Computed values

At the r²SCAN level, Co3NiCu2In2 intermetallic (Fmmm, orthorhombic) shows a density of 9.136 g/cm³, a mean distance to the nearest neighbour of 2.638 Å, a lattice constant a of 7.220 Å, a lattice constant b of 7.695 Å, a lattice constant c of 7.750 Å and a mean distance from Ni to its 12 nearest neighbours of 2.672 Å.
At the r2SCAN+SOC level, LuAu2In intermetallic (Fm-3m, cubic) shows a volume of 20.0 Å³ per atom. Experimentally, it has a volume of 19.84 Å³/atom (diffraction).
According to r2SCAN+D3(BJ)-ATM, AlVO4 (aluminum vanadium oxide) (P2/c, monoclinic) has a mean electron effective mass of 2.01 electron masses.
According to PET-MAD-S 1.6 (machine-learned potential), Ca3S2Se (P-3m1, trigonal) has a formation energy of -2.43 eV per atom.
At the PET-MAD-S 1.6 (machine-learned potential) level, Sr4SnS5 (strontium tin sulfide) (R-3m, rhombohedral) shows a lowest optical phonon at the zone centre (negative if imaginary) of 19.03 cm⁻¹.
At the r2SCAN+rVV10 level, PdSn2 intermetallic (Pnnm, orthorhombic) shows a density of states within about 0.2 eV of the Fermi level of 0.362 states/eV per atom.
At the PET-MAD-S 1.6 (machine-learned potential) level, Zn7Se2Te5 (R3m) shows a bulk modulus of 50 GPa.
According to PBEsol, Cs3Ag2Cl2Br3 (I4/mmm, tetragonal) (+2% strain along [110], no Poisson relaxation) has an energy relative to the unstrained cell of 1.607 meV/atom and a uniaxial stress, positive in tension of 0.701 GPa.
At the GAM level, PtPd6Cu intermetallic (Fm-3m, cubic) shows a density of states within about 0.2 eV of the Fermi level of 1.718 states/eV per atom.
At the HSE06 level, B4 MgSe (uniaxial strain ε = +1.5% along [1-100]) shows a calculated band gap of 3.58 eV. Experiment gives unstrained MgSe (zinc blende, F-43m) a band gap of 4.05 eV (300 K).
At the GAM level, ordered Ba2As0.5P0.5 (P4/mmm, tetragonal) shows a volume of 41.2 Å³ per atom.
According to r2SCAN-L, Y3PdAg2 (P4/mmm) (at 0.5 GPa) has a volume of 23.0 Å³ per atom.